PBEsol run on monoclinic ordered InP0.5As0.25Sb0.25 [Cm] finished: volume = 28.2 Å³/atom
MACE-MPA-0 (machine-learned potential) run on KLaZrRuO6 [F-43m] finished: volume = 13.4 Å³/atom
PET-MAD-S 1.6 (machine-learned potential) run on orthorhombic LaGaO3 [Imma], -2.4% biaxial strain parallel to (010) finished: volume = 11.5 Å³/atom; vs experiment: unstrained LaGaO3 (Pnma): volume = 11.78 Å³/atom (diffraction)
PBEsol run on Y2Fe17C3 [R-3m] finished: volume = 11.5 Å³/atom